First-principles data

With HSE06, we obtain for SrHfO3 (strontium hafnate) in R-3, rhombohedral ((0001) biaxial strain, ε = -1%) a calculated band gap of 6.27 eV. In experiments on unstrained SrHfO3 (cubic perovskite, Pm-3m), the band gap is 6.1 eV. Calculations on RbCu3OSe in P3m1, trigonal with HSE06 yield a density of 4.128 g/cm³, a mean distance to the nearest neighbour of 2.197 Å, a lattice constant a of 5.370 Å, a lattice constant c of 5.979 Å and a mean distance from the O site to its 3 nearest neighbours of 1.866 Å. Calculations on TaNbCu3Al3 in P4mm, tetragonal ((001) biaxial strain, ε = -1.5%) with PET-OMAD-S (machine-learned potential) yield an energy relative to the unstrained cell of 4.626 meV/atom and a mean in-plane stress, positive in tension of -3.417 GPa. Calculations on ZnSiPSb in Cc, monoclinic ((001) biaxial strain, ε = -0.75%) with HSE06 yield a calculated band gap of 1.52 eV. Calculations on Al2S3 (aluminum sulfide) in R-3c, rhombohedral (under an applied pressure of 4 GPa) with r2SCAN yield a lattice constant a of 5.972 Å, a lattice constant c of 16.17 Å, a density of 2.995 g/cm³, a mean distance to the nearest neighbour of 2.347 Å and a mean distance from the Al site to its 6 nearest neighbours of 2.389 Å. As measured, Al2S3 (γ, R-3c) at ambient pressure has a density of 2.36 g/cm³. With SOGGA, we obtain for CsRb2YI6 in R3, rhombohedral a bulk modulus of 9 GPa. Calculations on ordered Ga0.125Al0.875N in Cmmm, orthorhombic ((001) biaxial strain, ε = -2%) with r2SCAN yield a lowest optical phonon at the zone centre (negative if imaginary) of 206.1 cm⁻¹, a mean lattice thermal conductivity at 300 K of 47.87 W/(m K) and a mean lattice thermal conductivity at 300 K with a single isotope of each element of 48.20 W/(m K). Calculations on Sc3Ir2Sn3 in P-62m, hexagonal with PBEsol yield a formation energy of -0.80 eV/atom. With r2SCAN, we obtain for Ga2GeS in I-42d a lowest optical phonon at the zone centre (negative if imaginary) of 78.77 cm⁻¹ and a lattice thermal conductivity along the c axis at 300 K of 9.724 W/(m K). With HSE06, we obtain for MnAlH6 in R-3, rhombohedral (remark: doubtful: it relaxed to a cell whose proportions differ from the given one's by over 8%) a magnetic moment of 0.50 μB/atom. With optB88-vdW, we obtain for BaZn2PtAu in I4mm, tetragonal a volume of 22.4 Å³/atom. With r2SCAN, we obtain for PbO2 in I41/amd a volume of 16.0 Å³/atom. When PbO2 (P42/mnm) is measured, the volume is 13.88 Å³/atom (diffraction). With PBEsol, we obtain for ordered Cd0.25Mg0.75S0.75Se0.25 in Pmm2, orthorhombic a hole mass (harmonic mean over directions) of 0.554 m_e, a shear modulus (Hill average) of 17.05 GPa, a Young's modulus (Hill average) of 46.46 GPa, a Poisson's ratio (Hill average) of 0.362 and a longitudinal speed of sound in a polycrystal of 5.026 km/s. With rigid-ion Morse (force field), we obtain for pseudobrookite-type aluminum titanate (remark: doubtful: it relaxed to a cell whose proportions differ from the given one's by over 8%) a volume of 10.2 Å³/atom. With HSE06, we obtain for Sr2FeO2F2 in I4/mmm, tetragonal (remark: doubtful) a calculated band gap of 1.95 eV. Calculations on Tl2PdF3Br in Amm2 with r2SCAN0 yield a calculated band gap of 3.81 eV.